Computed values

Compound	Symmetry	Case	Method	Remark	V/N [Å^3/atom]	experiment
KIrS2	P-3m1	-	PBEsol	-	19.9	-
ordered SrGa1.5Al2.5	P-4m2	-	r²SCAN+rVV10	-	21.3	-
RhSn2	I4/mcm	-	r2SCAN	-	19.7	volume = 19.37 Å³/atom (diffraction)
Ba2CuAuO4	C2/m	-	PBEsol	-	16.8	-
IrPdIn	C2/m	-	r2SCAN	-	16.2	-
Rb2HOBr	P21/m	+1% uniaxial strain along [001]	PET-MAD-S 1.6+D3(BJ) (machine-learned potential)	-	25.6	-
Si5GeSn4	I-4m2	at 4 GPa	LDA	-	23.5	-
ordered MgSnSe1.5Te0.5	Cm	-	PBEsol	-	24.8	-
AgTaWMo	Pm	-	r2SCAN	-	16.6	-
ordered GaP0.8As0.2	Imm2	-	PBEsol	-	20.6	-
Ge2SiC	P-4m2	+0.75% uniaxial strain along [110]	LDA	-	16.1	-
AuNiO2	P63/mmc	-	HSE12s	doubtful	11.5	-